Formula & Space group & Case & Functional & Remark & Volume [Å³/atom] & experiment \\
\hline
monoclinic NbAs$_2$ & C2/m, #12 & +0.5% equibiaxial strain in (001) & PET-OMat-S+D3(BJ) (machine-learned potential) & - & 18 & unstrained NbAs2 (C2/m): volume 18.01 Å³/atom (295 K, diffraction) \\
CrNi2Ag & P4/mmm & - & r2SCAN meta-GGA & - & 12 & - \\
rhombohedral LaInTe$_2$ & R3m, #160 & - & PET-OMat-S (machine-learned potential) & - & 38 & - \\
tetragonal KSr$_2$NSe & P4/mmm, #123 & - & DFT-LDA & - & 25 & - \\
tetragonal Li$_3$PTe$_4$ & I-42m, #121 & - & DFT-LDA & - & 27 & - \\
BaSrTe2 & R-3m & +3% uniaxial strain along [11-20] & optB86b-vdW & - & 40 & - \\
Sc2AuO2 & I4/mmm & - & r2SCAN+rVV10 & - & 15 & - \\
In2GeCl2Br2 & Immm & - & SCAN+rVV10 & - & 29 & - \\
orthorhombic BaPtAu$_4$ & Cmmm, #65 & - & DFT (PBEsol) & - & 21 & - \\
rhombohedral ScSbNi$_2$O$_6$ & R3, #146 & -0.5% equibiaxial strain in (11-20) & DFT (PBEsol) & not the ground state & 11 & - \\
hexagonal NiGa$_2$Al$_6$ & P-62m, #189 & - & AM05 & - & 16 & - \\
trigonal TiNbAu & P-3m1, #164 & - & r2SCAN+rVV10 & - & 17 & - \\